DFT results

At the HSE06 level, BaIBr in Pnma shows an atomic volume of 37.9 Å3/atom.

At the PBE level, MgI2 in P-3m1 shows an atomic volume of 40.1 Å3/atom. Measurements on it find a volume of 34.18 Å³/atom (150 K, diffraction).